Q: What does DFT-r2SCAN give for Co substituting for Mg in AlB2-type MgB2 (space group P6/mmm) (1 in 8)?
A: The density of states within about 0.4 eV of the Fermi energy is 0.220 states/eV per atom.

Task: estimate the r2SCANh result for Cs substituting for Ba (site 2 of 4) in Ba5CrN5 (space group C2/m) (1 in 20).
Answer: computed largest gap near E$_{F}$ 0.281 eV, total spin magnetic moment of the cell 1 μ_B and highest spin moment of any atom 0.012 μ_B

Q: What does DFT-r2SCAN give for $\mathrm{Cu_{i}}^{×}$ in In$_{3}$GaAl$_{2}$P$_{6}$ (space group Cm, #8) (36-atom cell)?
A: The largest atomic shift in the host crystal is 0.075 Å.

Task: estimate the vdW-DF2 result for Sc$_{3}$CoIn$_{2}$ (space group P4/mmm, #123).
Answer: density of states within about 0.2 eV of the Fermi energy 0.491 states/eV per atom, spin polarization near E$_{F}$ 2.69 % and highest spin moment of any atom 1.015 μ_B

Task: estimate the DFT-r2SCAN result for the (11$\bar{2}$0) facet of Ti$_{3}$CoS$_{6}$ (space group R$\bar{3}$, #148) (11.5 Å film).
Answer: E$_{surf}$ 0.70 J m⁻²

Task: estimate the HISS result for the (1 0 0) facet of Lu$_{2}$Au$_{2}$In (space group P4/mbm, #127) (11.6 Å film).
Answer: computed E$_{gap}$ 0.00 eV

Q: What does DFT (LDA) give for a 2D form of Ga$_{6}$Se$_{5}$S (space group Cm, #8) (1 layer) (remark: doubtful)?
A: The EA is 4.15 eV.

Q: What does DFT-HSE06 give for Rb substituting for K in K2NaZnF6 (space group I4/m) (1 in 6) (remark: doubtful: the cell isn't fully relaxed)?
A: The energy of substitution is 0.12 eV.

Q: What does DFT-r2SCAN give for a sheet of TaPdNiTe3 (remark: doubtful)?
A: The density of states within about 0.4 eV of the Fermi energy is 0.404 states/eV per atom.

Task: estimate the HSEsol result for La$_{4}$Au$_{6}$CuAgAl$_{8}$ (space group I$\bar{4}$2m, #121) (remark: doubtful: it includes the strain energy of another functional's geometry).
Answer: E$_{mix}$ (ref. La$_{2}$Au$_{3}$AgAl$_{4}$ and La$_{2}$Au$_{3}$CuAl$_{4}$, both P$\bar{4}$m2) -2.892 meV atom⁻¹

Q: What does DFT-r2SCAN give for the (11$\bar{2}$0) facet of ordered CaAuAs$_{0.5}$Sb$_{0.5}$ (space group P3m1, #156) (9.0 Å film)?
A: The EA is 3.12 eV.

Q: What does optPBE-vdW give for the (1 0 0) facet of InGa$_{2}$As$_{2}$Sb (space group I$\bar{4}$m2, #119) (6.3 Å film)?
A: The VBM depth below vacuum is 4.82 eV.

Task: estimate the DFT-r2SCAN result for AuCu4Ag2In2 (space group C2/m) (remark: doubtful: the cell and its end members may not have kept one structure).
Answer: E$_{mix}$ (ref. AuAg$_{6}$In$_{2}$ and AuCu$_{6}$In$_{2}$, both C2/m) 38.60 meV atom⁻¹

Task: estimate the DFT-PBEsol result for Pd$_{2}$Al (space group I4/mmm, #139).
Answer: density of states within about 0.2 eV of the Fermi energy 0.368 states/eV per atom and avg. Fermi velocity v$_{F}$ 7.049 10⁵ m/s

Q: What does TASK give for a 2D form of ordered GeS$_{0.5}$Se$_{0.5}$ (space group P2$_{1}$/c, #14) (1 layer)?
A: The VBM depth below vacuum is 4.75 eV.
When GeS0.5Se0.5 (alloy, Pnma) is measured, the ionisation energy is 5.6 eV (XPS).

Task: estimate the HISS result for $\mathrm{Ag_{i}}^{×}$ in AgSn$_{2}$InTe$_{4}$ (space group P2/m, #10) (32-atom cell).
Answer: density of states within about 0.4 eV of the Fermi energy 0.286 states/eV per atom

Q: What does DFT-HSE06 give for Cs$_{2}$Li$_{2}$HfSe$_{4}$ (space group C222, #21)?
A: The cell length a is 6.398 Å, the unit cell dimension b is 14.40 Å and the lattice constant c is 6.373 Å.

Q: What does DFT-r2SCAN give for Pd$_{3}$In (space group Fmmm, #69)?
A: The density of states within about 0.4 eV of the Fermi energy is 0.504 states/eV per atom, the Hill shear modulus is 49.04 GPa, the Young's modulus (Voigt–Reuss–Hill average) is 133.7 GPa, the Hill-averaged Poisson ratio is 0.363, the isotropic aggregate V$_{P}$ is 4.505 km s⁻¹ and the S-wave velocity of the polycrystalline material is 2.091 km s⁻¹.

Task: estimate the DFT-r2SCAN result for the (1 1 0) facet of Sc$_{2}$RuCo (space group P4/mmm, #123) (8.8 Å film).
Answer: average nearest-neighbour interatomic distance 2.628 Å, z$_{max}$ − z$_{min}$ of the slab's atomic positions 6.662 Å and minimum interatomic distance 2.547 Å

Q: What does HISS give for the (0 0 1) facet of HfCoSi (space group Pnma, #62) (3.5 Å film) (remark: doubtful: it includes the strain energy of another functional's geometry)?
A: The E$_{surf}$ is 2.79 J m⁻².

Task: estimate the DFT-HSE06 result for a 2D form of Nb$_{4}$GeSe$_{8}$ (space group C2/m, #12) (1 layer).
Answer: computed E$_{gap}$ 0.00 eV

Q: What does DFT-HSE06 give for the (100) surface of CsAuH3 (space group I4/mmm) (9.3 Å film)?
A: The VBM depth below vacuum is 5.89 eV.

Task: estimate the DFT-r2SCAN result for the (1 0 0) facet of SrLaNiO$_{4}$ (space group I4mm, #107) (7.6 Å film).
Answer: magnetization M 0.14 μB per atom

Q: What does DFT-r2SCAN give for $\mathrm{Ag_{In}}$ (site 1 of 4) in RhIn$_{5}$ (space group Pmma, #51) (1 in 20)?
A: The density of states within about 0.4 eV of the Fermi energy is 0.364 states/eV per atom.

Task: estimate the DFT (LDA) result for ordered Tl$_{2}$Cd$_{0.5}$Hg$_{0.5}$Se$_{2}$ (space group P2/m, #10).
Answer: heat of formation -0.26 eV atom⁻¹

Q: What does DFT-r2SCAN give for the (0 0 1) facet of barium indium oxide (space group C2/m, #12) (5.9 Å film)?
A: The VBM depth below vacuum is 5.11 eV.

Q: What does DFT-HSE06 give for IrCo$_{2}$Ni (space group P4/mmm, #123)?
A: The bulk modulus B$_{0}$ is 186 GPa.

Q: What does DFT-PBEsol give for Nb2RhAl3 (space group P63/mmc)?
A: The density of states within about 0.4 eV of the Fermi energy is 0.579 states/eV per atom.

Q: What does DFT-r2SCAN give for the (1 0 0) facet of TaPd$_{2}$Au$_{6}$ (space group C2/m, #12) (11.7 Å film)?
A: The WF is 4.63 eV.

Q: What does DFT-PBEsol give for $\mathrm{v_{C}}^{×}$ (site 2 of 5) in Nb$_{2}$Si$_{3}$C$_{5}$ (space group P3m1, #156) (40-atom cell)?
A: The density of states within about 0.4 eV of the Fermi energy is 0.366 states/eV per atom.

Q: What does PBEsol+D3(BJ) give for dipotassium peroxide (space group Cmce, #64) (remark: doubtful: it includes the strain energy of another functional's geometry)?
A: The heat of formation is -1.24 eV atom⁻¹.
When it is measured, the formation enthalpy is -494.1 kJ/mol for K2O2, or -1.28 eV/atom (298.15 K).

Task: estimate the DFT-r2SCAN result for Zr$_{3}$SnO$_{8}$ (space group Immm, #71).
Answer: heat of formation -3.26 eV atom⁻¹